How well do first-principles methods describe Ti3Cu4 (I4/mmm)?

Formation energy. In the lab it is -68 kJ/mol, or -0.1 eV/atom (formation enthalpy, calorimetry). Calculations give -0.135 eV/atom with PET-OMat-S (machine-learned potential), -0.116 eV/atom with HSE, -0.149 eV/atom with SevenNet-l3i5 (machine-learned potential), -0.163 eV/atom with MS-B86bl, -0.14 eV/atom with r²SCAN, -0.128 eV/atom with MACE-MPA-0 (machine-learned potential), -0.144 eV/atom with GGA-PBEsol, -0.125 eV/atom with AM05, -0.137 eV/atom with LDA, -0.139 eV/atom with GGA-PBE, -0.032 eV/atom with GAM, -0.113 eV/atom with BEEF-vdW and -0.148 eV/atom with r2SCAN+rVV10.

Lattice constant a. Experiment gives 3.126 Å (Ti3Cu4 type). Calculations give 3.114 Å with r²SCAN and 3.097 Å with GGA-PBEsol.

Lattice constant c. In the lab it is 19.964 Å (Ti3Cu4 type) and 19.94 Å (Ti3Cu4 type). Calculations give 19.79 Å with r²SCAN and 19.59 Å with GGA-PBEsol.

Volume. Experiment gives 13.86 Å³/atom (diffraction). Calculations give 13.47 Å³/atom with AM05, 13.56 Å³/atom with r2SCAN+rVV10, 13.8 Å³/atom with HISS, 14.44 Å³/atom with EAM (force field), 13.43 Å³/atom with GGA-PBEsol, 14.24 Å³/atom with BEEF-vdW, 13.03 Å³/atom with LDA, 14.47 Å³/atom with GAM, 14.07 Å³/atom with GGA-PBE, 13.98 Å³/atom with SevenNet-l3i5 (machine-learned potential), 14.02 Å³/atom with MACE-MPA-0 (machine-learned potential), 13.74 Å³/atom with r²SCAN, 13.76 Å³/atom with MS-B86bl and 13.88 Å³/atom with HSE.